[hybrid DFT (HSE06)] NaBiHf2O6 [No. 146]: calculated band-gap energy = 4.46 eV
[DD-PBE0+SOC] CaSc2O4 [No. 63]: calculated band-gap energy = 5.12 eV
[hybrid DFT (HSE06)] In3Ga2P3As2 [No. 44]: calculated band-gap energy = 1.14 eV
[hybrid DFT (HSE06)] SrPb5Te6 [C2/m]: calculated band-gap energy = 1.57 eV
[DD-r²SCANH+SOC] CaSn2O5 [No. 63]: calculated band-gap energy = 4.60 eV
[hybrid DFT (HSE06)] La3ZnCd2 [No. 123], constrained to the La3ZnIn2 lattice: calculated band-gap energy = 0.00 eV
[DFT (PBEsol)] Fe2AlSi [No. 123], (100) biaxial strain, ε_∥ = -3.6%, ε_⊥ = 0: calculated band-gap energy = 0.00 eV
[SCAN+rVV10] ZrNbAlC [No. 187]: calculated band-gap energy = 0.00 eV
[DFT (LDA)] WMoSe4 [No. 8]: calculated band-gap energy = 0.89 eV; vs measured: Mo0.5W0.5Se2 (monolayer, P63/mmc): optical gap 1.65 eV (monolayer, 12 K, photoluminescence)
[N12-SX] BaHfSiO5 [No. 15]: calculated band-gap energy = 6.34 eV
[HISS] In2Au4SbBi [No. 69] (remark: doubtful: it relaxed to a cell whose proportions differ from the given one's by over 8%): calculated band-gap energy = 0.00 eV
[hybrid DFT (HSE06)] CsK2ScP2O8 [P-3m1], +2.4% uniaxial strain along [11-20]: calculated band-gap energy = 5.98 eV
[ωB97X] Rb2NaIrF6 [Fm-3m]: calculated band-gap energy = 10.17 eV
[DFT (r2SCAN)] V2MoCr [No. 65]: calculated band-gap energy = 0.00 eV
[MS0] TiS2 [No. 160]: calculated band-gap energy = 0.25 eV; vs measured: TiS2 (P-3m1): band gap 0.2 eV (approximate, degenerate semiconductor)
[hybrid DFT (HSE06)] Li6SbO5I [F-43m], on the lattice of Li6PO5I: calculated band-gap energy = 4.05 eV
[TASK] Cs2Al2P2S [No. 12], (001) plane strained biaxially by -2%: calculated band-gap energy = 2.98 eV
[DFT (r2SCAN)] δ-TiCu [P4/mmm]: calculated band-gap energy = 0.00 eV
[DSH] BaZrO3 [I4/mcm], -3% biaxial strain in the (001) plane: calculated band-gap energy = 6.12 eV; vs measured: unstrained BaZrO3 (cubic perovskite, Pm-3m): band gap 5.3 eV
[DFT (r2SCAN)] ZnHgTi2O6 [No. 146]: calculated band-gap energy = 2.87 eV
[HSE06@PBE] rock salt MgS [No. 225]: calculated band-gap energy = 3.88 eV
[hybrid DFT (HSE06)] Na2AgTiF7 [No. 8]: calculated band-gap energy = 4.16 eV
[hybrid DFT (HSE06)] W4Mo [No. 69]: calculated band-gap energy = 0.00 eV
[M06-2X] Ga2Al2N3P [No. 35]: calculated band-gap energy = 3.57 eV